Task: estimate the HSE result for Sn₄CuPd₂ (space group R3̄m) (+1.6% biaxial strain in the (10-10) plane, other dimensions held).
Answer: theoretical bandgap energy 0.00 eV

Task: estimate the rev-vdW-DF2 result for In₂BP₃ (space group I4̄m2) (-1.2% biaxial strain in the (001) plane).
Answer: energy difference ΔE with respect to the unstrained lattice 2.262 meV/atom and mean biaxial stress (tension positive) -1.480 GPa

Q: What does HSE give for Sn₂CaSb (space group P4/mmm) (-4.5% biaxial strain in the (001) plane)?
A: The volume is 26.1 Å³ per atom.

Q: What does G0W0+BSE give for BiYO₂I₂ (space group P4mm) (+3% biaxial strain in the (001) plane, other dimensions held)?
A: The n_BSE(589 nm) is 2.527.

Q: What does SCAN+rVV10 give for ordered In₀.₆Ga₀.₄As₀.₈P₀.₂ (space group Cm) (remark: doubtful: the cell isn't fully relaxed)?
A: The formation energy per atom is -0.31 eV/atom.

Task: estimate the PBEsol+DMFT result for V₂TaN (space group C2/m).
Answer: theoretical bandgap energy 0.00 eV

Task: estimate the vdW-DF3-opt2 result for zinc-blende GaN (space group F-43m).
Answer: volume 11.5 Å³ per atom
Experimentally, GaN (P63mc) has a volume of 11.52 Å³/atom (diffraction).

Q: What does AM05 give for δ-Al3Ni2 (space group P-3m1) (+2.25% shear strain between [0001] and [11-20])?
A: The density of electronic states g(E) within roughly 0.2 eV on either side of the Fermi level is 0.266 states/eV per atom.

Task: estimate the r²SCAN result for Sn₂PtBa (space group R3̄m).
Answer: in-plane ρλ product 16.92 10⁻¹⁶ Ω m² and c-axis resistivity–mean free path product 41.32 10⁻¹⁶ Ω m²

Q: What does SCAN give for Ca6SnS8 (space group Fm-3m)?
A: The formation energy per atom is -2.06 eV/atom.

Q: What does r²SCAN give for CaGeIn₄S₈ (space group R3m)?
A: The volume is 24.2 Å³ per atom.

Q: What does MN15-L give for Ga₃BN₃P (space group P3m1)?
A: The theoretical bandgap energy is 0.76 eV.